GeSiCSn [P3m1] | DFT-PBEsol | a-axis lattice constant: 3.311 Å | lattice parameter c: 14.95 Å | theoretical density: 5.416 g/cm^3 | nearest-neighbor distance averaged over all atoms: 2.212 Å
Ti3Ba4O10 [Cmce, no. 64], uniaxial strain ε = -0.75% along [010] | DFT-PBEsol | mean atomic volume: 13.6 Å3/atom
Heusler InNi2Mg [Fm-3m, no. 225], (001) biaxial strain, ε = +0.75% | DFT-PBE | theoretical density: 7.171 g/cm^3 | nearest-neighbor distance averaged over all atoms: 2.682 Å | min. In–1NN distance: 2.682 Å | maximum distance from In to its first-shell neighbors: 2.682 Å | strain along the (001) plane normal: -1.216 %
fluorite-type CoSi2 [Fm-3m], -4.5% biaxial strain in the (001) plane | AM05 | DOS within ~0.2 eV of EF: 0.346 states/eV per atom | Fermi-surface average of vF: 6.997 10⁵ m/s | ΔE vs. the undeformed cell: 39.91 meV atom⁻¹ | avg. in-plane stress (+ = tension): -11.18 GPa
Ta3AlC2 [P63/mmc], -3% uniaxial strain along [0001] | DFT (LDA) | DOS within ~0.4 eV of EF: 0.235 states/eV per atom | ΔE vs. the undeformed cell: 12.59 meV atom⁻¹ | uniaxial stress (tension positive): -9.582 GPa
CdZnS2 [P3m1], +1% biaxial strain in the (10-10) plane | vdW-DF-C09 | calculated band gap Eg: 1.24 eV
HfSiO4 [P312] | SevenNet-0+D3(BJ) (machine-learned potential) | mean atomic volume: 23.2 Å3/atom; vs expt.: HfSiO4 (I41/amd): volume 10.73 Å³/atom (diffraction)
ordered Zn0.25Cd0.75S [Cm, no. 8], uniaxial strain ε = +3% along [001] | DFT-PBEsol | a-axis lattice constant: 14.93 Å | b-axis length: 3.966 Å | lattice parameter c: 7.200 Å | theoretical density: 4.715 g/cm^3 | nearest-neighbor distance averaged over all atoms: 2.428 Å | min. S–1NN distance: 2.347 Å
ordered InP0.75As0.25 [I-42m, no. 121] | DFT-PBEsol | formation enthalpy: -0.20 eV/atom
VTaN2 [P-6m2, no. 187], external pressure of 6 GPa | revTPSS | DOS within ~0.2 eV of EF: 0.074 states/eV per atom
ZrCaSi2 [Amm2, no. 38] | MACE-MPA-0 (machine-learned potential) | mean atomic volume: 19.9 Å3/atom
Zn3MnSeTe3 [Amm2, no. 38] | DFT-PBEsol | maximum distance from Te to its first-shell neighbors: 2.688 Å
TiNiSi4 [Amm2], at 8 GPa | DFT-r2SCAN | DOS within ~0.2 eV of EF: 0.508 states/eV per atom
WC-type niobium nitride | PET-MAD-S 1.6 (machine-learned potential) | shear modulus (VRH average): 195.6 GPa | Young's modulus (Voigt–Reuss–Hill average): 468.5 GPa | C11: 486.1 GPa | C12: 137.1 GPa | C13: 112.8 GPa | C33: 637.5 GPa; vs expt.: NbN (hexagonal epsilon-NbN, P63/mmc): shear modulus 200.5 GPa (ceramic, 300 K, ultrasonic interferometry); NbN (hexagonal): Young's modulus 480 GPa
BaSrNb2O6 [P4/mmm] | DFT-r2SCAN | a-axis lattice constant: 5.752 Å | lattice parameter c: 4.072 Å | theoretical density: 6.247 g/cm^3 | nearest-neighbor distance averaged over all atoms: 2.201 Å | min. Nb–1NN distance: 2.034 Å | maximum distance from Nb to its first-shell neighbors: 2.036 Å
niccolite (nickel arsenide), (0001) biaxial strain, ε = -1.6% | RPBE+SOC | DOS within ~0.2 eV of EF: 0.541 states/eV per atom
In3P2As [I-4m2, no. 119] | PET-OMAD-S (machine-learned potential) (remark: without LO-TO splitting) | ω_max(Γ): 314 1/cm
Ruddlesden-Popper Sr2ZrO4 [I4/mmm], -0.8% uniaxial strain along [001] | GLLB-SC (remark: doubtful) | hole effective mass (harmonic mean over directions): 1.634 mₑ
TiNb2HfSi4 [R3m, no. 160] | vdW-DF-cx | DOS within ~0.2 eV of EF: 0.641 states/eV per atom
NbCuO2S [Cc, no. 9] | DFT-PBEsol | mean Cu-site bond distance (CN = 2): 2.069 Å
γ-silicon nitride [Fd-3m, no. 227], external pressure of 20 GPa | PET-MAD-S 1.6 (machine-learned potential) | relative enthalpy ΔH vs. the I-43d polymorph: -87.88 meV atom⁻¹
thortveitite-type indium disilicate, (100) biaxial strain, ε = -3% | DFT (LDA) (remark: doubtful) | hole effective mass (harmonic mean over directions): 2.717 mₑ
zincblende aluminum nitride, (111) biaxial strain, ε = -2% | DFT-HSE06 | calculated direct gap Eg,dir: 5.951 eV; vs expt.: AlN (F-43m): smallest direct gap 5.93 eV (film, spectroscopic ellipsometry)
RhRu11 [Amm2, no. 38], (010) biaxial strain, ε = +2.4% | GFN1-xTB (tight binding) | mean atomic volume: 14.6 Å3/atom
wurtzite InSb [P63mc] | DFT-PBEsol | a-axis lattice constant: 4.598 Å | lattice parameter c: 7.566 Å | theoretical density: 5.671 g/cm^3 | nearest-neighbor distance averaged over all atoms: 2.821 Å; vs expt.: InSb (P63mc): a = 4.571, c = 7.522 Å (nanostructure, X-ray diffraction); InSb (cubic, F-43m): density 5.775 g/cm³ (300 K)
ordered PbSe0.2Te0.8 [I4/mmm, no. 139] | MACE-MPA-0 (machine-learned potential) | formation enthalpy: -0.45 eV/atom
VTi7 [P-6m2, no. 187] | MEAM (force field) | C44: 42.32 GPa | Hill-averaged Poisson ratio: 0.334 | polycrystalline longitudinal elastic wave velocity vl: 6.011 km/s | transverse sound velocity vt of the polycrystalline aggregate: 3.002 km/s | ΘD (elastic): 389.4 K
alpha-TiNBr [Pmmn], +1.5% biaxial strain in the (001) plane | PET-OMAD-S+D3(BJ) (machine-learned potential) | lowest optical phonon frequency at Γ (imaginary shown as negative): 72.87 1/cm
CdKSb [P4/nmm, no. 129] | DFT-r2SCAN | mean atomic volume: 32.2 Å3/atom
AlGaInP3 [P3m1, no. 156], [0001], [11-20] shear strain component = +1.5% | DFT-r2SCAN | ΔE vs. the undeformed cell: 0.627 meV atom⁻¹ | shear component of the stress tensor: 0.604 GPa
Hf2YKO6 [P4/mmm, no. 123] | DFT-r2SCAN (remark: doubtful: it includes the strain energy of another functional's geometry) | formation enthalpy: -3.53 eV/atom
CdFe2O4 (cadmium ferrite) [I41/amd, no. 141], (001) biaxial strain, ε = +2% | DFT-PBEsol | calculated band gap Eg: 0.00 eV; vs expt.: CdFe2O4 (Fd-3m): band gap 2.3 eV (n-type electrode)